Simulation summary

| formula | space group | case | method | theoretical least direct gap [eV] | experiment |
|---|---|---|---|---|---|
| monoclinic Ta2Ba3Se9 | P21/c, #14 | - | r2SCAN meta-GGA | 1.61 | band gap 1.6 eV (monoclinic Ba3TM2Se9 type, powder, 298 K, UV-vis diffuse reflectance) |
| calcite-type GaBO3 | - | on the r2SCAN structure | mBJ | 6.51 | - |